Task: estimate the r2SCAN+D3(BJ)-ATM result for LaNaOTe (P4/nmm, #129).
Answer: εs 16.0

Q: What does PET-MAD-S 1.6 (machine-learned potential) give for LiCu3TiSe4 (P-43m)?
A: The VRH shear modulus G is 20.30 GPa, the isotropic Young's modulus in the Voigt–Reuss–Hill (VRH) scheme is 53.23 GPa, the C11 is 81.08 GPa, the C12 is 30.03 GPa, the C44 is 17.40 GPa and the Poisson's ratio (Voigt–Reuss–Hill average) is 0.311.

Q: What does HSEsol give for RbCrF6 (R-3, #148) (-3.6% biaxial strain in the (0001) plane, other dimensions held)?
A: The computed energy band gap is 2.76 eV.

Task: estimate the HSE06 result for HgInBr (F-43m).
Answer: computed energy band gap 1.17 eV

Q: What does PET-MAD-S 1.6 (machine-learned potential) give for Si3C2Ge (I-4m2)?
A: The lowest optical-branch frequency at the BZ center (negative for an imaginary mode) is 162.3 cm-1.

Task: estimate the revPBE0 result for Sr2PbO4 (P21/m).
Answer: computed Eg^dir 3.974 eV
Experiment gives Sr2PbO4 (Pbam) an optical gap of 1.75 eV (roughly, at room temperature, by diffuse reflectance, on a powder).

Task: estimate the vdW-DF-cx result for vacancy-ordered double perovskite Rb2WCl6 (Fm-3m, #225).
Answer: computed energy band gap 0.00 eV

Q: What does HSE06 give for Mg2CdZn3S6 (P3m1, #156)?
A: The computed Eg^dir is 1.934 eV.

Q: What does r²SCAN give for In4Al4NAs7 (R3m, #160) (at 2 GPa)?
A: The mean atomic volume is 23.2 Å^3/atom.

Task: estimate the GGA-PBEsol result for Mo2Pd5Ir (Amm2, #38) (+3.38% shear strain between [100] and [001]).
Answer: electronic density of states near the Fermi level (within about 0.2 eV) 0.780 states/eV per atom, ΔE vs. the undeformed cell 4.138 meV/atom and shear stress 2.716 GPa

Q: What does HSE06 give for Sr2Ag3AuAl6 (P-6m2)?
A: The formation energy per atom is -0.35 eV atom⁻¹.

Q: What does r²SCAN give for CaGaAlS4 (Cmcm, #63)?
A: The mean atomic volume is 22.8 Å^3/atom.

Q: What does GGA-PBEsol give for In4GaP4As (I-4m2) (at 1 GPa) (remark: without LO-TO splitting)?
A: The highest Γ-point phonon frequency is 339 cm-1.

Task: estimate the HISS+SOC result for W3SiGe5 (C2, #5) (+3.6% shear strain between [001] and [010]).
Answer: ΔE vs. the undeformed cell 7.137 meV/atom and shear stress 4.501 GPa

Task: estimate the r²SCAN result for CdAs2 (I4122) (-0.8% uniaxial strain along [110]).
Answer: lowest optical-branch frequency at the BZ center (negative for an imaginary mode) 51.15 cm-1, average κL at 300 K 3.554 W m-1 K-1, lattice thermal conductivity perpendicular to the c axis at 300 K 2.724 W m-1 K-1, phonon thermal conductivity along the c-axis at 300 K 5.215 W m-1 K-1 and mean phonon thermal conductivity κph at 300 K, excluding phonon-isotope scattering 3.579 W m-1 K-1

Q: What does r2SCAN+SOC give for Ta2Al3 (C2/m, #12)?
A: The electronic density of states near the Fermi level (within about 0.2 eV) is 0.392 states/eV per atom.

Task: estimate the HISS result for α-copper(I) gallium oxide.
Answer: lowest optical-branch frequency at the BZ center (negative for an imaginary mode) 132.4 cm-1

Task: estimate the GGA-PBEsol result for PbSn4Se5 (R-3m) (remark: without LO-TO splitting).
Answer: highest Γ-point phonon frequency 158 cm-1

Q: What does GGA-PBEsol give for ordered Mg0.6Zn0.4Se (R-3m, #166) (remark: doubtful)?
A: The mean high-frequency relative permittivity is 8.655 and the mean long-wavelength refractive index is 2.942.

Q: What does GGA-PBEsol give for ordered Cs0.5K0.5Br (R-3m, #166) (at 1 GPa)?
A: The computed energy band gap is 4.40 eV.

Q: What does PET-OMat-S (machine-learned potential) give for BaCaNi (P2_1/m, #11)?
A: The formation energy per atom is -0.07 eV atom⁻¹.

Q: What does PET-OMat-S (machine-learned potential) give for MgBeSe2 (Cm, #8)?
A: The lowest optical-branch frequency at the BZ center (negative for an imaginary mode) is 61.78 cm-1.

Task: estimate the r²SCAN result for PbSnSSe (R3m, #160) (+0.8% uniaxial strain along [1-100]).
Answer: lattice constant a 4.261 Å, lattice constant c 41.64 Å, ρ 6.681 g/cc, ⟨dNN⟩ 2.884 Å, distance from sulfur to the closest atom in its first coordination shell 2.812 Å and maximum distance from S to its first-shell neighbors 3.102 Å

Q: What does r²SCAN give for CoPt3 (Pm-3m, #221)?
A: The mean atomic volume is 14.5 Å^3/atom.
When it is measured, the volume is 14.06 Å³/atom (diffraction).

Q: What does MACE-MPA-0 (machine-learned potential) give for hexagonal vanadium disilicide (+1% biaxial strain in the (11-20) plane) (remark: without LO-TO splitting)?
A: The highest Γ-point phonon frequency is 382 cm-1.

Task: estimate the Stillinger-Weber (force field) result for CdHg4SSe4 (Imm2, #44).
Answer: compression modulus 55 GPa

Q: What does HSE06 give for Mg3Hf2 (R-3m) (remark: without LO-TO splitting)?
A: The highest Γ-point phonon frequency is 242 cm-1.

Task: estimate the HSE06 result for Li3Al (Fm-3m, #225).
Answer: mean atomic volume 16.8 Å^3/atom

Q: What does AM05 give for Ti4GaN2S (P-6m2, #187)?
A: The computed energy band gap is 0.00 eV.

Q: What does EAM (force field) give for hcp metallic silver?
A: The mean atomic volume is 17.2 Å^3/atom.
Measurements on Ag (P63/mmc) find a volume of 17.81 Å³/atom (diffraction).

Q: What does GGA-PBEsol give for SrCaSc2Sb2O2 (Pmm2, #25)?
A: The mean atomic volume is 23.8 Å^3/atom.

Q: What does PET-OMAD-S (machine-learned potential) give for MgCdSSe (Pmm2, #25) (at 1.5 GPa)?
A: The mean atomic volume is 24.6 Å^3/atom.